DFT results

## rhombohedral In2NAs in R3m, Sn replacing In (3-fold site), 1-in-14 replacement
DFT (PBEsol) results
substitution energy: 0.5 eV

## hexagonal WVS4 in P-6m2
PBE+D3(BJ) results
density of states within about 0.4 eV of the Fermi level: 0.296 states/eV per atom
spin polarisation near the Fermi level: -19.17 %
largest spin moment on one atom: 0.605 μB

## rhombohedral MnSnCl6 in R3
DFT (PBE) results
net magnetic moment: 0.6 μB/atom

## monoclinic Mo3SSe5 in Cm, sheet, 3-layer slab
HSE06@PBE results
theoretical band gap: 1.3 eV

## tetragonal HfZr2CN2 (110) in I4mm, 9.2 Å slab
DFT (PBE) results
density of states within about 0.2 eV of the Fermi level: 0.203 states/eV per atom

## rhombohedral GeS (germanium monosulfide) in R3m, sheet, 2-layer slab
DFT (LDA) results
remark: doubtful
ionization energy: 6.3 eV
observed: GeS (orthorhombic (GeS-type, Pnma)): ionisation energy 5.7 eV (photoemission)

## CrSnO4 in Cmmm
DFT (PBEsol) results
shear modulus (Hill average): 95.56 GPa
Young's modulus (Hill average): 249.2 GPa
largest spin moment on one atom: 2.046 μB

## corderoite (Hg3S2Cl2), Se replacing S, 1-in-8 replacement
DFT (r2SCAN) results
theoretical widest gap near the Fermi level: 2.412 eV
theoretical gap between filled and empty levels: 2.412 eV
observed: undoped Hg3S2Cl2 (I213): band gap 2.56 eV (indirect)